Simulation summary

GGA-PBEsol predicts that tetragonal Li2PdH4 (lithium palladium hydride) in #139 has a calculated band gap of 1.1 eV.
LDA predicts that Si7C in Pmm2 (+2.4% uniaxial strain along [010], other dimensions held) has a calculated band gap of 0.0 eV.
HSE gives Ag2Se in Cmcm a calculated band gap of 0.0 eV. When Ag2Se (P212121) is measured, the band gap is 0.2 eV (polycrystal).
CAM-B3LYP+SOC predicts that tetragonal AgLiBeGeS4 in #82 has a calculated band gap of 5.3 eV.